Calculated properties

| crystal | space group | method | result | measured |
|---|---|---|---|---|
| GaIn4N5 | I4/m | HSE06 hybrid DFT | theoretical minimum direct band gap 2.113 eV | Ga0.2In0.8N (alloy, P63mc): band gap = 0.98 eV (film, 10 K, photoluminescence) |
| KRbMg2Ag2Te4 | C222 | r2SCAN meta-GGA | enthalpy of formation -0.91 eV per atom | - |